Computed values

crystal  symmetry  system  theory  remark  result  experiment
CaWO₄  I4₁/a  [110], [001] shear strain component = +2.25%  HISS  -  computed smallest valence-to-conduction band gap at the same k-point 6.705 eV; strain energy 0.681 meV/atom; shear stress τ 0.742 GPa  -
Si₂SeS₃  P2₁  -  DFT-LDA  -  harmonic average of the effective mass of holes over crystal directions 1.720 m0; maximum phonon frequency at Γ (simulation cell) 592.9 cm⁻¹; ΔE_mix vs. P21/c SiS₂ and P21/c SiSe₂ 8.226 meV/atom  -
TaTe₄  P4/mcc  [110], [001] shear strain component = +3.38%  DFT-LDA  -  computed band-gap energy 0.00 eV  unstrained TaTe4 (P4/mcc): band gap 0 eV (metallic, no gap)
zinc-blende BeS  -  (111) in-plane biaxial strain of +1%  GAM  -  volume per atom 15.1 Å3/atom  -
Zn₂SnSiAs₄  I-42m  under an applied pressure of 0.5 GPa  HISS  -  volume per atom 22.8 Å3/atom  -
AuAsS  Cm  -  rVV10  without LO-TO splitting  highest Γ-point phonon frequency 291 cm⁻¹  -
Ni₃Ga  Pm-3m  -  HSE  -  DOS within ~0.2 eV of E_F 0.249 states/eV per atom; spin polarization near E_F 7.80 %; highest spin moment of any atom 0.513 Bohr magnetons  -
ZrGeO₄  Cmmm  (010) in-plane biaxial strain of -2.25%  TPSS  -  volume per atom 11.0 Å3/atom  unstrained ZrGeO4 (I41/a): volume 10.41 Å³/atom (diffraction)
Sn2Ge3SiN8  R3m  +1.5% uniaxial strain along [0001]  HSE  -  computed band-gap energy 2.61 eV  -
AlInGaBAs₄  Pm  under an applied pressure of 3 GPa  HSE  -  computed band-gap energy 0.97 eV  -
Sc3Ru2Cu  P4/mmm  -  PET-MAD-S 1.6 (machine-learned potential)  -  volume per atom 16.6 Å3/atom  -
Lu₂MoO₆  I-42m  -  GGA-PBEsol  -  bulk modulus B_0 141 GPa  -
Os₄Al₃Si  P4/mmm  -  r²SCAN  -  elastic tensor component C33 423.3 GPa; elastic tensor component C44 147.9 GPa; ν (Hill average) 0.280; polycrystalline longitudinal sound velocity 5.764 km/s; polycrystalline shear wave velocity 3.185 km/s; θ_D^el 446.7 K  -
Ni₂Ir  P-6m2  -  HSE  -  DOS within ~0.2 eV of E_F 0.345 states/eV per atom; spin polarization near E_F -18.61 %; highest spin moment of any atom 1.208 Bohr magnetons  -
ZrCo₂P₂  P-3m1  under an applied pressure of 4.5 GPa  WC  -  lowest Γ-point phonon frequency excluding acoustic modes (imaginary reported as negative) 174.9 cm⁻¹  -
NiGe  P4/nmm  -4.5% biaxial strain in the (110) plane, other dimensions held  PET-MAD-S 1.6 (machine-learned potential)  without LO-TO splitting  highest Γ-point phonon frequency 386 cm⁻¹  -
MgPSe₂Br  C2/m  -  GGA-PBEsol  -  computed band-gap energy 0.86 eV  -
ZrCo2Sn  I4/mmm  -  DFT-LDA  -  DOS within ~0.4 eV of E_F 0.763 states/eV per atom; spin polarization near E_F -18.90 %; highest spin moment of any atom 0.822 Bohr magnetons  -
BaCdIn₃  I-4m2  -  PET-MAD-S 1.6 (machine-learned potential)  -  lowest Γ-point phonon frequency excluding acoustic modes (imaginary reported as negative) 31.56 cm⁻¹  -
Ti₂Al  P6₃/mmc  -  PBEsol+DMFT  -  largest screened d-shell local moment in the paramagnetic phase 0.299 Bohr magnetons; largest instantaneous d-shell magnetic moment 1.680 Bohr magnetons; quasiparticle mass renormalization 1.262  -
TiNbGa₆  P4/mmm  -  SevenNet-0 (machine-learned potential)  -  ΔE_f -0.34 eV/atom  -
NiAs-type MgSe  P63/mmc  +1.5% biaxial strain in the (0001) plane, other dimensions held  DFT-LDA  -  computed smallest valence-to-conduction band gap at the same k-point 2.013 eV  unstrained MgSe (zinc blende, F-43m): band gap 4.05 eV (300 K)
NiCu₂Sn₂  P-6m2  using the PdCu₂Sn₂ cell parameters  GGA-PBEsol  without LO-TO splitting  highest Γ-point phonon frequency 199 cm⁻¹  -
YAuZnIn  F-43m  -  GGA-PBEsol  -  elastic tensor component C44 41.34 GPa; direction-averaged Drude plasma frequency 6.058 eV; ρ × λ (directional average) 13.03 10⁻¹⁶ Ω m²; ν (Hill average) 0.358; polycrystalline longitudinal sound velocity 3.628 km/s; polycrystalline shear wave velocity 1.705 km/s  -